First-principles data

Task: estimate the OFR2 result for L21 Ni2HfSn.
Answer: longitudinal acoustic velocity (v_L) 4.61 km s⁻¹, shear sound velocity 2.14 km s⁻¹ and characteristic Debye temperature Θ 287 K
When it is measured, the Debye temperature is 280 K (calorimetric, low-temperature specific heat).

Q: What does revPBE give for ferrite (Fe)?
A: The longitudinal acoustic velocity (v_L) is 5.94 km s⁻¹, the shear sound velocity is 3.10 km s⁻¹ and the characteristic Debye temperature Θ is 454 K.
As measured, it has a longitudinal speed of sound of 5950 m/s, or 5.95 km/s (293 K), a transverse speed of sound of 3240 m/s (293 K) and a Debye temperature of 467 K (α, bcc).

Q: What does GGA-PBE give for α-Ti2O3?
A: The longitudinal acoustic velocity (v_L) is 8.51 km s⁻¹, the shear sound velocity is 4.37 km s⁻¹ and the characteristic Debye temperature Θ is 665 K.
Experiment gives it a longitudinal speed of sound of 8.523 km/s (α-Al2O3 type, 300 K, Hill average of single-crystal constants, ultrasonic pulse), a transverse speed of sound of 4.543 km/s (α-Al2O3 type, 296 K, Hill average of single-crystal constants, ultrasonic pulse) and a Debye temperature of 674 K (calorimetric, specific heat).

Task: estimate the vdW-DF2 result for LiCa3OsO6 in R-3c, rhombohedral.
Answer: longitudinal acoustic velocity (v_L) 5.63 km s⁻¹, shear sound velocity 3.10 km s⁻¹ and characteristic Debye temperature Θ 434 K

Task: estimate the LDA result for Mg2Si in Fm-3m.
Answer: longitudinal acoustic velocity (v_L) 7.74 km s⁻¹, shear sound velocity 4.86 km s⁻¹ and characteristic Debye temperature Θ 583 K
In experiments on Mg2Si (Fm-3m), the Debye temperature is 570 K (from elastic constants, resonant ultrasound).

Task: estimate the SCAN result for fluorite CdF2 in Fm-3m, cubic.
Answer: longitudinal acoustic velocity (v_L) 5.02 km s⁻¹, shear sound velocity 2.37 km s⁻¹ and characteristic Debye temperature Θ 332 K
Experimentally, CdF2 (Fm-3m) has a longitudinal speed of sound of 4.838 km/s (fluorite, 295 K, Hill average of single-crystal constants, ultrasonic pulse), a transverse speed of sound of 2.274 km/s (fluorite, 295 K, Hill average of single-crystal constants, ultrasonic pulse) and a Debye temperature of 328.5 K (fluorite, calorimetric).

Task: estimate the LDA result for cubic SrF2 in Fm-3m, cubic.
Answer: longitudinal acoustic velocity (v_L) 5.44 km s⁻¹, shear sound velocity 2.87 km s⁻¹ and characteristic Debye temperature Θ 386 K
Experiment gives it a longitudinal speed of sound of 5.249 km/s (fluorite, 298 K, Hill average of single-crystal constants, ultrasonic pulse), a transverse speed of sound of 2.856 km/s (fluorite, 295 K, Hill average of single-crystal constants, ultrasonic pulse) and a Debye temperature of 380 K.

Task: estimate the vdW-DF2 result for rock-salt HfN in Fm-3m.
Answer: longitudinal acoustic velocity (v_L) 5.65 km s⁻¹, shear sound velocity 3.15 km s⁻¹ and characteristic Debye temperature Θ 447 K
Measurements on it find a Debye temperature of 421 K (B1, calorimetric, computed per mole of metal atoms only, low-temperature specific heat).

Task: estimate the r²SCAN result for rocksalt CaO.
Answer: longitudinal acoustic velocity (v_L) 8.17 km s⁻¹, shear sound velocity 4.92 km s⁻¹ and characteristic Debye temperature Θ 676 K
Experiment gives CaO (Fm-3m) a longitudinal speed of sound of 8.155 km/s (rock salt, 298 K, Hill average of single-crystal constants, ultrasonic pulse), a transverse speed of sound of 4.88 km/s (rock salt, polycrystal) and a Debye temperature of 673 K (rock salt, 298 K, from elastic constants, Hill average, pulse ultrasonics).

Q: What does revTPSS give for α-Sm in R-3m?
A: The longitudinal acoustic velocity (v_L) is 3.03 km s⁻¹, the shear sound velocity is 1.78 km s⁻¹ and the characteristic Debye temperature Θ is 183 K.
When it is measured, the longitudinal speed of sound is 2.875 km/s (293 K), the transverse speed of sound is 1.618 km/s (293 K) and the Debye temperature is 169 K (calorimetric).

Q: What does BLYP give for cubic FeS2?
A: The longitudinal acoustic velocity (v_L) is 7.65 km s⁻¹, the shear sound velocity is 4.89 km s⁻¹ and the characteristic Debye temperature Θ is 658 K.
Experiment gives it a longitudinal speed of sound of 8.1 km/s (pyrite, isotropic polycrystalline average), a transverse speed of sound of 5.18 km/s (pyrite, isotropic polycrystalline average) and a Debye temperature of 630 K (cubic, calorimetric).

Q: What does GGA-PBE give for Pd in Fm-3m?
A: The longitudinal acoustic velocity (v_L) is 4.41 km s⁻¹, the shear sound velocity is 1.90 km s⁻¹ and the characteristic Debye temperature Θ is 255 K.
As measured, it has a longitudinal speed of sound of 4540 m/s (fcc, 293 K), a transverse speed of sound of 1900 m/s (fcc) and a Debye temperature of 275 K.

Q: What does optB86b-vdW give for zincblende GaSb in F-43m, cubic?
A: The longitudinal acoustic velocity (v_L) is 4.00 km s⁻¹, the shear sound velocity is 2.32 km s⁻¹ and the characteristic Debye temperature Θ is 247 K.
Experiment gives it a longitudinal speed of sound of 4.3 km/s, a transverse speed of sound of 2.52 km/s and a Debye temperature of 266 K.

Q: What does RPBE give for hcp Cd?
A: The longitudinal acoustic velocity (v_L) is 2.35 km s⁻¹, the shear sound velocity is 1.06 km s⁻¹ and the characteristic Debye temperature Θ is 121 K.
When Cd (P63/mmc) is measured, the longitudinal speed of sound is 2.78 km/s (plate (bulk) velocity), the transverse speed of sound is 1.5 km/s (polycrystal, 293 K) and the Debye temperature is 175 K (295 K).

Task: estimate the LDA result for spinel CdCr2Se4 in Fd-3m.
Answer: longitudinal acoustic velocity (v_L) 4.44 km s⁻¹, shear sound velocity 2.11 km s⁻¹ and characteristic Debye temperature Θ 255 K
When it is measured, the Debye temperature is 360 K (spinel, 90 K).

Q: What does vdW-DF2 give for TlSe-type TlInTe2?
A: The longitudinal acoustic velocity (v_L) is 2.22 km s⁻¹, the shear sound velocity is 1.20 km s⁻¹ and the characteristic Debye temperature Θ is 116 K.
Experiment gives it a Debye temperature of 148 K (TlSe type).